crystal	space group	system	measured	theory	remark	result
Th₂Cu	#140	-	-	PET-OMat-S (machine-learned potential)	-	B0 65 GPa
indium monotelluride (InTe)	#216	-	InTe (I4/mcm): formation enthalpy = -71.2 kJ/mol (298.15 K, direct synthesis in a calorimetric bomb)	DFT (LDA)	-	ΔHf -0.01 eV/atom
Ca₅V₄NiO₁₅	#164	-	-	DFT (r2SCAN)	-	largest on-site spin moment 1.540 Bohr magnetons
YScGa₂O₆	#14	-	-	MACE-MPA-0 (machine-learned potential)	-	G_VRH 59.72 GPa; Young's modulus (Voigt–Reuss–Hill average) 156.6 GPa; VRH Poisson's ratio 0.311; polycrystalline longitudinal sound velocity 6.569 km s⁻¹; S-wave velocity of the polycrystalline material 3.442 km s⁻¹; θD from the mean sound velocity 498.4 K
Sn2S2SeTe	P3m1	-	-	r²SCAN+rVV10	-	density of states N(E) averaged over approximately EF ± 0.2 eV 0.190 states/eV per atom
AlB2-type TiB2	P6/mmm	at 8 GPa	TiB2 (AlB2 type (C32), P6/mmm) at ambient pressure: density = 4.4 g/cm³ (288 K); TiB2 (hexagonal, P6/mmm) at ambient pressure: a = 3.028 Å	DFT-PBEsol	-	lattice parameter a 2.993 Å; lattice parameter c 3.147 Å; ρ 4.726 g/cm³; mean nearest-neighbour distance 1.931 Å; shortest B nearest-neighbour distance 1.728 Å; longest B bond length in the first coordination shell 1.728 Å
YScBN₃	#156	-	-	DFT-PBEsol	-	mean atomic volume 10.2 Å^3/atom
SnSiC₂	#156	P3m1 ordering, 25% unlike pairs	-	DFT-PBE	-	mean atomic volume 13.4 Å^3/atom
scheelite lanthanum niobate	-	-	-	DFT-PBE	-	ΔHf -3.20 eV/atom
Ge₇Se₆Te	#12	external pressure of 1.5 GPa	-	LAK	-	mean atomic volume 24.6 Å^3/atom
CoCu₃	#47	+3% (001) biaxial strain	-	RPBE	-	density of states N(E) averaged over approximately EF ± 0.2 eV 0.905 states/eV per atom; Fermi velocity averaged over the Fermi surface 2.887 10⁵ m/s; spin polarization ratio near the Fermi energy -65.24 %; largest on-site spin moment 1.528 Bohr magnetons
CoNi4Si10	C2/m	-0.5% biaxial strain in the (001) plane	-	DFT-PBEsol	-	lattice parameter a 12.53 Å; b lattice parameter 3.783 Å; lattice parameter c 9.281 Å; ρ 4.975 g/cm³; mean nearest-neighbour distance 2.304 Å; shortest Ni nearest-neighbour distance 2.308 Å
scandium aluminate (ScAlO₃)	#161	external pressure of 7.5 GPa	-	DFT-PBEsol	-	ΔV/V -3.732 %
InGaAl2N4	P-42m	at 5 GPa	-	MACE-MPA-0+D3(BJ) (machine-learned potential)	-	mean atomic volume 11.5 Å^3/atom
thallium bismuth sulfide (TlBiS₂)	#166	external pressure of 2 GPa	TlBiS2 (R-3m) at ambient pressure: volume = 26.59 Å³/atom (295 K, diffraction)	PET-OMAD-S (machine-learned potential)	-	mean atomic volume 25.0 Å^3/atom
BaCuB₂O₅	#5	+1.5% (001) biaxial strain	unstrained BaCuB2O5 (C2): volume = 13.04 Å³/atom (diffraction)	DFT-PBE	-	mean atomic volume 13.8 Å^3/atom
delta-tungsten mononitride	#187	-	-	MS2	-	calculated band gap Eg 0.00 eV
Co2SSb2O	Pm	+0.75% biaxial strain in the (010) plane	-	PET-OMAD-S (machine-learned potential)	-	mean atomic volume 15.2 Å^3/atom
ScVCl₈	#3	-	-	PBE+D3(BJ)	-	G_VRH 5.28 GPa; Young's modulus (Voigt–Reuss–Hill average) 14.03 GPa
SnSi3O8	C2	-	-	DFT (LDA)	-	calculated band gap Eg 3.29 eV
NbTi₂W₃N₆	#156	-	-	DFT-PBEsol	-	mean atomic volume 9.9 Å^3/atom
BaSrMoWO₈	#82	-	-	DFT-PBEsol	-	mean atomic volume 15.4 Å^3/atom
SiGe	#194	-	-	LDA (VWN)	doubtful	density of states N(E) averaged over approximately EF ± 0.2 eV 0.357 states/eV per atom
Ga₂AsBr	#160	+0.5% (0001) biaxial strain	-	PBE0@PBE	doubtful: the step to a band edge, which was taken from another method's bands, may not hold here	calculated minimum direct energy gap 2.379 eV
CuAlO2	P4mm	-	CuAlO2 (R-3m): volume = 10.04 Å³/atom (diffraction)	DFT (LDA)	-	mean atomic volume 10.1 Å^3/atom
LaCu₂	#191	external pressure of 2 GPa	LaCu2 (P6/mmm) at ambient pressure: volume = 20.81 Å³/atom (diffraction)	DFT-PBEsol	-	mean atomic volume 19.0 Å^3/atom
Ho₈FeRh₄B₁₂	#12	-	-	DFT-PBE	-	mean atomic volume 14.1 Å^3/atom
Ga₅AlN₆	#156	+1.2% (0001) biaxial strain	-	DFT-PBE	-	energy difference ΔE with respect to the unstrained lattice 4.100 meV atom⁻¹; average in-plane normal stress (+ tensile, − compressive) 4.558 GPa
PtPdSi₂	#31	+1.6% (001) biaxial strain	-	PET-OMat-S (machine-learned potential)	-	energy difference ΔE with respect to the unstrained lattice 5.691 meV atom⁻¹; average in-plane normal stress (+ tensile, − compressive) 3.620 GPa
AlBNP	#160	-	-	PET-OMat-S (machine-learned potential)	-	mean atomic volume 11.6 Å^3/atom
γ′-TaCo₃	-	-0.75% (110) biaxial strain	unstrained TaCo3 (Pm-3m): volume = 12.36 Å³/atom (diffraction)	CHGNet 0.3.0 (machine-learned potential)	-	mean atomic volume 12.0 Å^3/atom
Cs2AlGaS4	C2	-1.2% biaxial strain in the (001) plane	-	DFT (LDA)	-	calculated minimum direct energy gap 2.991 eV